Simulation summary

Formula, Space group, System, Method, Theoretical band gap [eV], observed
Al2SeS2, Cc, -, PBE0-1/3, 4.5, -
Ga5PAs3Sb, Cm, "(010) surface, 6.0 Å film", HSE06, 0.8, -
FO₃ScSr₂, P4/nmm, -, HSE06, 5.2, "FO3ScSr2 (K2MgF4-type layered perovskite, I4/mmm): band gap 5.38 eV (powder, diffuse reflectance spectroscopy)"
PdRb₂SSe, Cmc2₁, "(100) slab, 7.4-Å-thick slab", HISS, 1.6, -